DFT results

Task: estimate the DFT-PBEsol result for Rb2PtI6 in Fm-3m.
Answer: cell volume per atom 38.4 Å³/atom
In experiments on Rb2PtI6 (Fm-3m), the volume is 39.20 Å³/atom (diffraction).

Q: What does DFT-PBEsol give for the Ni-Pd compound NiPd in P4mm (remark: doubtful: the average over energy may be far from the value at the Fermi level itself, and can even change the other way)?
A: The spin polarization around the Fermi energy is -54.65 %.